{"compound": "wurtzite beryllium telluride", "method": "LDA", "remark": "without LO-TO splitting", "ω_max(Γ) [cm^-1]": 518, "experimental value": "BeTe (F-43m): highest zone-centre phonon 461 cm⁻¹ (film, Raman scattering)"}
{"compound": "tetragonal ordered Na0.5Li0.5TaO3", "space_group": "P4/mmm", "method": "SevenNet-0 (machine-learned potential)", "cell volume per atom [A^3/atom]": 12.5}
{"compound": "hexagonal SnSe2 (tin diselenide)", "space_group": "P63/mmc", "method": "r2SCAN+rVV10", "average DOS within approximately ±0.2 eV of the Fermi level [states/eV per atom]": 0.372}
{"compound": "alpha-sodium hydroxide", "system": "biaxially strained by +4.5% in the (001) plane, cell otherwise fixed", "method": "PBEsol", "calculated direct band gap [eV]": 2.656}